{"compound": "AgZnAsO4", "space_group": "I-4", "system": "biaxially strained by +0.75% in the (001) plane", "method": "MACE-MPA-0 (machine-learned potential)", "volume per atom [A^3/atom]": 15.8}
{"compound": "Y2ZrRh3", "space_group": "P-3m1", "method": "DFT-LDA", "volume per atom [A^3/atom]": 18.2}
{"compound": "ordered Cs2S0.5Se0.5", "space_group": "R-3m", "method": "r2SCAN meta-GGA", "volume per atom [A^3/atom]": 47.9}
{"compound": "ZrSi2-type hafnium digermanide", "system": "under uniaxial strain of +1% in the [001] direction", "measured": "unstrained HfGe2 (Cmcm): volume = 18.03 Å³/atom (diffraction)", "method": "DFT (PBEsol)", "volume per atom [A^3/atom]": 17.5}